Au2AgIn (P4/mmm, No. 123) was studied in PET-OMAD-S (machine-learned potential), where its bulk modulus B0 equals 113 GPa.

Within rev-vdW-DF2, Pd4Pt4Ag (I4/mmm, No. 139) is found to have a density of states within about 0.4 eV of the Fermi energy of 1.452 states/eV per atom.

Within r2SCAN, Sr3Sc2O5S (P4/mmm, No. 123) ((001) biaxial strain, ε = +0.75%) is found to have a lowest Γ-point phonon frequency excluding acoustic modes (imaginary reported as negative) of 20.63 cm^-1, a relative permittivity εr (electronic contribution, averaged over directions) of 4.200, a mean long-wavelength refractive index of 2.049 and an optical birefringence (extraordinary minus ordinary) of -0.007.

Within PBEsol, MgIrAgAl (F-43m, No. 216) is found to have an intrinsic resistivity at 300 K of 6 μΩ·cm.

ordered LuTe0.5S0.5 (R3m, No. 160) was studied in r2SCAN, where its E_form equals -1.7 eV per atom.

Within PET-OMAD-S (machine-learned potential), TaVN2 (P321, No. 150) is found to have a volume per atom of 10 Å3/atom.

Within PBEsol, Mo4IrRh3 (I4/mmm, No. 139) is found to have a volume per atom of 14 Å3/atom.

Within vdW-DF2, gamma-InSe ([1-100]–[11-20] shear strain: +3.38%) (remark: without LO-TO splitting) is found to have a highest Γ-point phonon frequency of 195 cm^-1. Experiment gives unstrained InSe (gamma (layered), R3m) a highest zone-centre phonon of 227 cm⁻¹ (Raman).

Within PET-OMat-S (machine-learned potential), CaMgRh2Ge2 (P-3m1, No. 164) is found to have a lowest Γ-point phonon frequency excluding acoustic modes (imaginary reported as negative) of 106.5 cm^-1.

Within HSE06, InAg2Bi (Pmmn, No. 59) is found to have an E_form of 0.0 eV per atom.

W2Al (I4/mcm, No. 140) was studied in r2SCAN, where its ρλ along the c-axis equals 8.742 10⁻¹⁶ Ω m².

Within HSE06, LiBC4P4 (P-43m, No. 215) is found to have a CBM effective mass of 6.07 m0.

ZrWSn2Se6S2 (C2/m, No. 12) was studied in HSE06, where its E_form equals -0.6 eV per atom.

Al3As2Sb (I-4m2) was studied in PBEsol, where its hole eff. mass (directional harmonic avg.) equals 0.207 m0, its Voigt–Reuss–Hill shear modulus equals 34.91 GPa, its Hill Young's modulus EH equals 88.83 GPa, its C11 equals 118.9 GPa and its C12 equals 27.60 GPa.

Within PET-MAD-S 1.6 (machine-learned potential), ZrV2C2 (R-3m, No. 166) is found to have a lowest Γ-point phonon frequency excluding acoustic modes (imaginary reported as negative) of 129.9 cm^-1.

Pb2CdSnS4 (R-3m, No. 166) (constrained to the Pb2CdSnSe4 lattice) was studied in r2SCAN, where its lowest Γ-point phonon frequency excluding acoustic modes (imaginary reported as negative) equals -88.45 cm^-1.